First-principles data

Within HSE06@PBE, the (111) surface of fluorite-type SrCl2 (Fm-3m) (16.0 Å film) is found to have a calculated band gap of 6.6 eV. In the lab, bulk SrCl2 (Fm-3m) shows a band gap of 7.5 eV (Cl K and L2).